DFT results

Task: estimate the DD-r²SCANH result for orthorhombic N2O [Pnma, no. 62] (+3.38% [001]/[100] shear strain).
Answer: calculated minimum vertical band gap 11.01 eV

Task: estimate the TASK result for cubic Cu2O [Fd-3m, no. 227].
Answer: calculated minimum vertical band gap 1.692 eV
Measurements on Cu2O (cuprite, Pn-3m) find a band gap of 2.17 eV (single crystal, 1.2 K, optical absorption).